DFT results

cubic Ba2FeO6Zr (Fm-3m)
functional: GGA-PBEsol
magnetization M: 0.20 μ_B/atom

FeMnP2S6, freestanding sheet
functional: optB86b-vdW
magnetization M: 0.78 μ_B/atom

hexagonal MnSe (P6_3/mmc), under biaxial strain of +1.2% in the (11-20) plane
functional: GGA-PBE
remark: not the ground state
magnetization M: 1.99 μ_B/atom

trigonal Ag2Al3Co (P3m1), ferromagnetic order
functional: WC
magnetization M: 0.16 μ_B/atom

tetragonal Hg2MnS3 (I-4m2)
functional: GGA-PBE
magnetization M: 0.00 μ_B/atom

FeCoNi2 (R-3m), -1% biaxial strain in the (0001) plane
functional: AM05
magnetization M: 1.32 μ_B/atom

CsAlCrO4 (Imm2)
functional: r²SCAN
magnetization M: 0.00 μ_B/atom

monoclinic NbNiO4 (P2/c), lattice parameters set to FeNbO4 values
functional: HSE
magnetization M: 0.17 μ_B/atom

orthorhombic Ge2Mn3NiO8 (Imma)
functional: r²SCAN
magnetization M: 0.21 μ_B/atom

tetragonal Co4Ge5Sc4Si2 (I4/mmm)
functional: GGA-PBE
magnetization M: 0.00 μ_B/atom

monoclinic FeNbO5Sr (C2/c)
functional: PBE+U
magnetization M: 0.00 μ_B/atom

tetragonal As2CuMn3 (P4mm), uniaxial [110] strain of +1.2%
functional: LDA
magnetization M: 1.17 μ_B/atom

tetragonal AgBaCuO5Y (P4mm), +1% biaxial strain parallel to (001), zero out-of-plane strain
functional: GGA-PBE
remark: doubtful
magnetization M: 0.07 μ_B/atom

MnPtCo2 (P4mm)
functional: r²SCAN
magnetization M: 1.89 μ_B/atom

monoclinic AgCuF4Na (Pc), shear strain of +6.75% between the [010] and [001] directions
functional: LDA
remark: doubtful
magnetization M: 0.14 μ_B/atom

L10 FeNi (P4/mmm), at p = 1.5 GPa
functional: SCAN
magnetization M: 1.75 μ_B/atom
lab value: FeNi (alloy, Fm-3m) at ambient pressure: saturation moment per atom = 1.64 μB (magnetic induction)

rhombohedral LiMgMn3O8Zn (R3m), under biaxial strain of -2.25% in the (0001) plane
functional: GGA-PBEsol
magnetization M: 0.57 μ_B/atom

tetragonal NbO6RuSr2 (P4/mmm), +1.6% biaxial strain parallel to (110), zero out-of-plane strain
functional: GGA-PBE
magnetization M: 0.12 μ_B/atom

WVMo2O8 (Pmmm)
functional: r²SCAN
magnetization M: 0.23 μ_B/atom

tetragonal CrN5Nb4 (I4/mmm)
functional: r²SCAN
remark: not the ground state
magnetization M: 0.30 μ_B/atom

trigonal F6FeLiTl2 (P-3m1)
functional: AM05
magnetization M: 0.50 μ_B/atom

tetragonal Ba3O5V (I4/mcm)
functional: GGA-PBE
magnetization M: 0.11 μ_B/atom

monoclinic Ag2CoO4Sn (C2/m), AFM, alternating (001) planes
functional: LDA
magnetization M: 0.00 μ_B/atom

cubic AlFe4GaO8 (F-43m)
functional: GGA-PBEsol
magnetization M: 1.29 μ_B/atom

Na2Ni2B2O7 (Cc)
functional: r²SCAN
magnetization M: 0.00 μ_B/atom

trigonal FeLi2P2S6 (P312), under biaxial strain of +1.5% in the (0001) plane
functional: GGA-PBE
magnetization M: 0.36 μ_B/atom

orthorhombic FeH2MnO4 (Pmc2_1), uniaxial [010] strain of -0.5%
functional: GGA-PBEsol
magnetization M: 0.13 μ_B/atom

tetragonal La2O6ScTi (P4/mmm), at p = 8 GPa
functional: RPBE
remark: doubtful
magnetization M: 0.05 μ_B/atom

CoBrCl, sheet, +1% biaxial strain in its plane
functional: HSEsol
magnetization M: 1.00 μ_B/atom

LiMnO2 (C2/m), at 10 GPa
functional: GGA-PBE
magnetization M: 1.00 μ_B/atom

rhombohedral FePd (R-3m), -3% biaxial strain parallel to (0001), zero out-of-plane strain
functional: LDA
magnetization M: 1.51 μ_B/atom
lab value: unstrained Fe0.5Pd0.5 (alloy, Fm-3m): saturation moment per atom = 1.604 μB

cubic CeLaMg2 (Fm-3m), under biaxial strain of +1% in the (001) plane
functional: GGA-PBEsol
magnetization M: 0.23 μ_B/atom